Computed values

Compound	Space group	Case	Method	Remark	Result	measured
Ni	-	-	AM05	-	average volume per atom 10 A^3/atom	volume = 10.94 Å³/atom (293 K, diffraction)
rock-salt SnTe	Fm-3m, No. 225	-	PET-MAD-S 1.6 (machine-learned potential)	-	average volume per atom 33 A^3/atom	volume = 31.55 Å³/atom (diffraction)
Be12Pt	I4/mmm, No. 139	uniaxial strain ε = +0.75% along [001]	PBE	-	a 7.239 Å; c lattice constant 4.216 Å; mass per unit volume 4.559 g/cm^3; nearest-neighbor distance averaged over all atoms 2.163 Å; minimum first-shell distance around Be 2.102 Å; largest Be–ligand distance in the first coordination shell 2.617 Å	unstrained Be12Pt (I4/mmm): density = 4.521 g/cm³ (X-ray density); unstrained Be12Pt (ThMn12 type, I4/mmm): a = 7.237, c = 4.252 Å
GeSb2S4	-	2D sheet, at the lattice parameters of GeSb2Se4	rev-vdW-DF2	doubtful	workfunction 6.4 eV	-
Zn6S5Se	P3m1	-1% biaxial strain in the (0001) plane	SevenNet-l3i5 (machine-learned potential)	-	average volume per atom 21 A^3/atom	-
TaW3O8	Pmmm	-1.5% biaxial strain in the (100) plane	PET-OMAD-S (machine-learned potential)	-	elastic strain energy 8.471 meV/atom; average in-plane stress (tensile positive) -7.948 GPa	-
Sr2MoCrO6	P4/mmm	-	LDA	not the ground state; doubtful	highest spin moment of any atom 1.751 μ_B	-
TiVO4	P2_1/c, No. 14	-	LDA	-	average volume per atom 10 A^3/atom	-